## GeSnO4 [P2_1/c]
MACE-MPA-0 (machine-learned potential) results
ΔE_f: -1.8 eV/atom

## SiO2 [P6_422]
SevenNet-l3i5+D3(BJ) (machine-learned potential) results
volume per atom: 14 Å3/atom
experiment: volume = 13.23 Å³/atom (diffraction)